First-principles data

| crystal | space group | system | method | remark | result | experiment |
|---|---|---|---|---|---|---|
| tetragonal Ni₃Cu₄ | No. 139 | at 12 GPa | PBEsol | - | near-Fermi-level density of states (DOS, window half-width ≈ 0.2 eV) 0.854 states/eV per atom; spin polarisation in the vicinity of the Fermi level -38.48 %; max. atomic spin moment m_s 0.364 μ_B | - |
| orthorhombic NaAlTe₂ | No. 38 | on the lattice of AgAlTe2 | PBE+D3(BJ) | - | near-Fermi-level density of states (DOS, window half-width ≈ 0.2 eV) 0.451 states/eV per atom; mean magnitude of the group velocity on the Fermi surface 4.735 10⁵ m/s | - |
| NbWCo6 | P-6m2 | +1.2% biaxial strain in the (0001) plane | LDA (VWN) | - | near-Fermi-level density of states (DOS, window half-width ≈ 0.2 eV) 0.972 states/eV per atom | - |
| rhombohedral Ca₂OTe | No. 166 | - | PBE | - | cell parameter a 3.918 angstrom; lattice constant c 20.15 angstrom; crystallographic density D_x 4.160 g/cm³; average distance from each atom to its closest neighbor 2.722 angstrom | - |
| hexagonal MoP | No. 187 | -2.4% uniaxial strain along [0001], other dimensions held | SevenNet-0 (machine-learned potential) | - | E_strained − E_unstrained 12.30 meV/atom; applied uniaxial stress (σ > 0 for tension) -11.53 GPa | - |
| Sn2S3Se | Cm | at 6 GPa | r²SCAN+D3(BJ) | doubtful | hole conductivity effective mass (directional harmonic mean) 0.706 m0 | - |
| trigonal Pb₃HfZr₂O₉ | No. 156 | +3% biaxial strain in the (0001) plane | PBEsol | without LO-TO splitting | highest-frequency Γ mode without LO–TO splitting 734 cm-1 | - |
| rhombohedral CrCl₃ | - | -1.5% uniaxial strain along [11-20] | r²SCAN+rVV10 | - | atomic volume 21.9 Å3/atom | unstrained CrCl3 (P3212): volume = 22.60 Å³/atom (diffraction) |
| Ge2SSe | P21/m | -0.8% uniaxial strain along [100] | PBE | - | hole conductivity effective mass (directional harmonic mean) 0.442 m0 | - |
| trigonal Mg₂Cd₄Se₃Te₃ | No. 156 | on the lattice of Mg2Zn4Se3Te3 | r2SCAN | - | hole conductivity effective mass (directional harmonic mean) 0.352 m0 | - |
| MgPb2S2Se | Imm2 | - | PBEsol | - | CBM effective mass 0.22 m0 | - |
| tetragonal InAlN₂ | No. 122 | - | LDA | - | theoretical lowest direct band-gap energy E_dir 1.568 eV | Al0.5In0.5N (alloy, wurtzite, P63mc): optical gap = 2.56 eV (film, sputtered on sapphire, degenerate n-type 10^20-10^21 cm-3, Burstein-Moss shifted) |